DFT results

Task: estimate the r2SCAN+D3(BJ) result for an atomically thin sheet of Ga4TeSe3 (space group Cm) (1 monolayer).
Answer: cleavage energy 0.2 J/m2

Q: What does GGA-PBEsol give for PdNiGaAs (space group Pmn21)?
A: The density of states within about 0.2 eV of the Fermi level is 0.311 states/eV per atom.

Task: estimate the LAK result for Sn2GeSiO8 (space group C2).
Answer: calculated widest gap near the Fermi level 3.298 eV and calculated gap between filled and empty levels 3.298 eV

Q: What does PW91 give for Sn substituting for Ga (site 2 of 2) in ScGa2AlO6 (space group R3) (1 in 8) (remark: doubtful)?
A: The net spin moment of the cell is 0.493 μB and the largest spin moment on one atom is 0.134 μB.

Task: estimate the GGA-PBEsol result for NaO3Br (space group P213).
Answer: formation energy -0.7 eV/atom
Measurements on it find a formation enthalpy of -334.1 kJ/mol (298.15 K, National Bureau of Standards evaluation of thermochemical measurements).

Q: What does DFT-LDA give for a (110)-cut slab of W (~9 Å thick, outermost W replaced by Ta)?
A: The density of states within about 0.2 eV of the Fermi level is 0.608 states/eV per atom.

Task: estimate the r2SCAN+rVV10 result for N substituting for S (site 1 of 7) in W2Mo2S7Te (space group P3m1) (1 in 21).
Answer: substitution energy 2.0 eV

Task: estimate the HSEsol result for the (100) surface of ZrTiO4 (space group I-4m2) (5.9 Å film).
Answer: calculated smallest direct gap 4.303 eV
Experimentally, bulk ZrTiO4 (alloy, Pbcn) has a band gap of 3.65 eV (diffuse reflectance at room temperature).

Task: estimate the DFT-LDA result for an atomically thin sheet of Al2SeS (space group R3m) (3-layer slab).
Answer: cleavage energy 0.2 J/m2

Task: estimate the GGA-PBE result for Sn_Ta in TaYBa2O6 (space group Fm-3m) (1-in-4 replacement).
Answer: lattice constant a 8.550 Å, mean distance from the doped site to its 6 nearest neighbours 2.087 Å and change in volume per atom 0.796 %

Task: estimate the PET-OMat-S (machine-learned potential) result for the (010) surface of Ga2AlAs3 (space group Imm2) (12.2 Å film).
Answer: surface energy 0.6 J/m2

Q: What does HSE06@PBE give for GeSi11 (space group Cm)?
A: The calculated widest gap near the Fermi level is 1.167 eV and the calculated gap between filled and empty levels is 1.167 eV.

Q: What does PBE+D3 give for the (11-20) surface of Ge3Si (space group R3m) (5.9 Å film, hydrogen-capped)?
A: The ionization energy is 4.6 eV.

Q: What does GGA-PBE give for Al2PSb (space group Cm)?
A: The mean distance from Al to its 4 nearest neighbours is 2.541 Å.

Task: estimate the PBE+D3(BJ) result for Bi4Se3S3 (space group P2/m).
Answer: density 7.210 g/cm³, mean distance to the nearest neighbour 2.811 Å, lattice constant a 7.046 Å, lattice constant b 4.076 Å, lattice constant c 9.640 Å and β of the conventional cell 103.5 °

Q: What does GGA-PBEsol give for the (11-20) surface plane of BiTlSeTe (space group R3m) (4.4 Å thick film)?
A: The ionization energy is 4.8 eV.

Q: What does r²SCAN give for Al substituting for Pb in PbNbO3 (space group Pm-3m) (1 in 8)?
A: The lattice constant a is 4.051 Å, the mean distance from the doped site to its 12 nearest neighbours is 2.906 Å and the change in volume per atom is -0.481 %.

Task: estimate the r²SCAN result for V_Ti⁰ in TiHfC2 (space group P4/mmm) (32 atoms/cell).
Answer: mean outward shift of the defect site's first shell of neighbours 0.136 Å and largest shift of a host atom 0.153 Å

Task: estimate the GGA-PBE result for Ga substituting for Si in Mg2GeSiO6 (space group R3) (1 in 4).
Answer: substitution energy 4.8 eV

Task: estimate the GGA-PBEsol result for a (10-10)-cut slab of ZnTe (with a thickness of about 11 Å).
Answer: ionization energy 5.2 eV

Task: estimate the r2SCAN+rVV10 result for Al_Co in Co4NbTi (space group F-43m) (1-in-16 replacement) (remark: doubtful: it includes the strain energy of another functional's geometry).
Answer: substitution energy -0.7 eV

Q: What does rev-vdW-DF2 give for an atomically thin sheet of MoTaO4 (space group Pm) (1 monolayer)?
A: The work function is 7.5 eV.

Task: estimate the GGA-PBEsol result for the (001) surface plane of B1 AgCl (13.6 Å thick film).
Answer: electron affinity 4.5 eV
In experiments on AgCl (Fm-3m), the electron affinity is 3 eV.

Q: What does DFT-LDA give for N_C (site 3 of 5) in PbSi4C5 (space group R3m) (1-in-15 replacement) (remark: doubtful)?
A: The net spin moment of the cell is 0.000 μB and the largest spin moment on one atom is 0.000 μB.

Q: What does r2SCAN+rVV10 give for Au3AgCs4O4 (space group Fmm2)?
A: The volume is 26 Å³/atom.

Task: estimate the r²SCAN result for CoNiPt6Si8 (space group Cm).
Answer: density of states within about 0.4 eV of the Fermi level 0.244 states/eV per atom and energy of mixing from NiPt3Si4 and CoPt3Si4 in the Pm structure -1.371 meV/atom

Q: What does PBE+D3(BJ) give for BiSbSeTe2 (space group P21/m)?
A: The formation energy is -0.2 eV/atom.

Task: estimate the r²SCAN result for V_As⁰ in Al2AsP (space group P-4m2) (32 atoms/cell).
Answer: net spin moment of the cell 1 μB and largest spin moment on one atom 0.043 μB

Task: estimate the PET-OMat-S (machine-learned potential) result for the (10-10) surface plane of hcp Sr (14.5 Å thick film).
Answer: surface energy 0.3 J/m2

Task: estimate the GGA-PBEsol result for MoCr2B12 (space group Immm).
Answer: volume 8 Å³/atom

Q: What does r²SCAN give for Mn3Co3S2O4 (space group C2/m)?
A: The density of states within about 0.4 eV of the Fermi level is 0.572 states/eV per atom, the spin polarisation near the Fermi level is -11.88 % and the largest spin moment on one atom is 3.435 μB.

Q: What does MACE-MPA-0 (machine-learned potential) give for Nb_Hf⁰ in NbHf2N3 (space group Immm) (vs. pure elements, 30 atoms/cell)?
A: The formation energy is 1.5 eV.